{"formula": "SnCuAg", "sg": "I4/mmm", "xc": "PET-OMat-S (machine-learned potential)", "bulk modulus [GPa]": 82}
{"formula": "Sn₃SSe₂", "sg": "Immm", "xc": "DFT-PBEsol", "bulk modulus [GPa]": 57}
{"formula": "SnSi₅Ge₆", "sg": "C2", "xc": "GFN1-xTB (tight binding)", "bulk modulus [GPa]": 76}
{"formula": "Nb₄CN₃", "sg": "Pmmm", "xc": "SevenNet-0 (machine-learned potential)", "bulk modulus [GPa]": 295}
{"formula": "In2AlAs3", "sg": "P3m1", "xc": "PET-OMat-S (machine-learned potential)", "bulk modulus [GPa]": 53}
{"formula": "Pd₂Si", "sg": "Fm-3m", "xc": "DFT-PBE", "bulk modulus [GPa]": 159}
{"formula": "CuAu-I-type MnPt", "xc": "SevenNet-l3i5 (machine-learned potential)", "remark": "not the ground state", "bulk modulus [GPa]": 197}
{"formula": "Ta8Nb2Ge5", "sg": "C2/m", "xc": "SevenNet-0 (machine-learned potential)", "bulk modulus [GPa]": 180}
{"formula": "ThC", "sg": "Fm-3m", "case": "on the lattice of ThN", "xc": "DFT-r2SCAN", "bulk modulus [GPa]": 190, "experiment": "ThC (Fm-3m): bulk modulus 147 GPa (for a composition of about ThC₀.₉₅, at 300 K, by x-ray diffraction under pressure, on a powder)"}
{"formula": "GeZnSn₂O₆", "sg": "R3", "xc": "SevenNet-0 (machine-learned potential)", "remark": "doubtful: it relaxed to a cell whose proportions differ from the given one's by over 8%", "bulk modulus [GPa]": 32}
{"formula": "Nb₆CN₅", "sg": "C2/m", "xc": "PET-OMAD-S (machine-learned potential)", "bulk modulus [GPa]": 292}
{"formula": "VSi", "sg": "Fm-3m", "xc": "CHGNet 0.3.0 (machine-learned potential)", "bulk modulus [GPa]": 148}
{"formula": "Zn₂Mg₂S₃Se", "sg": "P3m1", "case": "at the lattice parameters of Cd₂Zn₂S₃Se", "xc": "DFT-PBEsol", "bulk modulus [GPa]": 52}
{"formula": "PdFe₃N", "sg": "Pm-3m", "xc": "RPBE", "bulk modulus [GPa]": 191}
{"formula": "CdMg₂PCl₃", "sg": "P4/mmm", "xc": "PET-OMAD-S (machine-learned potential)", "bulk modulus [GPa]": 58}
{"formula": "fluorite-type SnO₂", "xc": "DFT (LDA)", "remark": "doubtful", "bulk modulus [GPa]": 226, "experiment": "SnO2 (cassiterite, P42/mnm): bulk modulus 218 GPa (isothermal)"}